WMoO6 (space group P4/mmm) | revTPSS (remark: doubtful: it includes the strain energy of another functional's geometry) | formation energy per atom: -1.84 eV/atom
TiV2NbO8 (space group Pmmm), external pressure of 5 GPa | SevenNet-0 (machine-learned potential) | volume per atom: 10.9 Å³/atom
cubic RbSnI3 | GW (G0W0@PBE) | calculated direct band gap: 0.842 eV
SiO2 (space group P6422) | PET-OMat-S (machine-learned potential) | volume per atom: 14.0 Å³/atom; vs expt.: volume = 13.23 Å³/atom (diffraction)
W2MoS3Se3, sheet, uniaxial strain ε_yy = +1.2%, y in-plane and ⊥ shortest lattice vector | PBEsol (remark: doubtful) | conduction band minimum below the vacuum level: 3.70 eV
CsTlP2S6 (space group Imm2), -1.2% (100) biaxial strain | PBEsol | volume per atom: 26.3 Å³/atom
La2ScAlO6 (space group P4/mmm), external pressure of 1.5 GPa | PBEsol | cell length a: 3.918 Å | cell length c: 7.705 Å | density: 6.258 g/cm^3 | mean distance to the closest neighbouring atom: 2.063 Å | shortest Al nearest-neighbour distance: 1.809 Å | longest Al–neighbour distance in the first coordination sphere: 1.959 Å
gamma-Si3N4 (space group Fd-3m), external pressure of 1.5 GPa | PBE | volume per atom: 8.4 Å³/atom; vs expt.: Si3N4 (P63/m) at ambient pressure: volume = 10.39 Å³/atom (200 K, diffraction)
TiO2 (space group Fm-3m), with the lattice vectors of HfO2 | PBE | mean distance to the closest neighbouring atom: 2.200 Å | ⟨d_NN⟩ (Ti site, 8-fold coordination): 2.200 Å
ZnHfP2 (space group R3m), external pressure of 1 GPa | PBE | volume per atom: 22.7 Å³/atom
V2HfTa2C5 (space group Immm), -1.6% (010) biaxial strain | PET-OMat-S (machine-learned potential) | energy difference ΔE with respect to the unstrained lattice: 11.43 meV atom⁻¹ | half-trace of the in-plane stress tensor (compression negative): -11.23 GPa
ZrSiC2 (space group P3m1), +1.6% (0001) biaxial strain | r2SCAN | cell length a: 3.363 Å | cell length c: 16.72 Å | density: 4.360 g/cm^3 | mean distance to the closest neighbouring atom: 1.993 Å | shortest C nearest-neighbour distance: 1.878 Å | longest C–neighbour distance in the first coordination sphere: 2.209 Å
ZrCl3 (space group P63/mcm), +0.8% biaxial strain in the (0001) plane | r2SCAN+D3(BJ) | volume per atom: 26.6 Å³/atom; vs expt.: unstrained ZrCl3 (C2/m): volume = 40.84 Å³/atom (diffraction)
Zr5TaC4 (space group P3m1), external pressure of 3 GPa | r2SCAN | volumetric change: -2.007 %
PbSiC2 (space group P3m1) | PBEsol | volume per atom: 14.0 Å³/atom
Li2BiNbO6 (space group R3), uniaxial strain ∥ [0001]: +1% | PBEsol (remark: doubtful) | m_h* (harmonic average over directions): 2.383 m0
YScIn2O6 (space group R3) | mBJ | m_h* (harmonic average over directions): 1.847 m0
ordered GaTe0.25Se0.5S0.25 (space group P3m1) | MACE-MPA-0+D3(BJ) (machine-learned potential) | volume per atom: 25.3 Å³/atom
B2NSb (space group P-6m2) | rev-vdW-DF2 | formation energy per atom: 1.59 eV/atom
Pb7S5Te2 (space group C2/m) | PET-OMat-S (machine-learned potential) | K_0: 45 GPa
FeTe (space group Cmcm) | TPSS | magnetization M: 0.00 Bohr magnetons per atom
Mo2Nb3C2N3 (space group Amm2) | PBE | volume per atom: 10.8 Å³/atom
InAlO3 (space group R3m), -1% (11-20) biaxial strain | r2SCAN+rVV10 | CBM effective mass: 0.29 m0
zinc-blende ZnTe, -1.2% (001) biaxial strain | BLYP+D3 (remark: without LO-TO splitting) | maximum zone-center phonon frequency (no LO-TO splitting): 184 cm⁻¹; vs expt.: unstrained ZnTe (zinc blende, F-43m): highest zone-centre phonon = 177 cm⁻¹ (single crystal, 300 K, off-resonance Raman)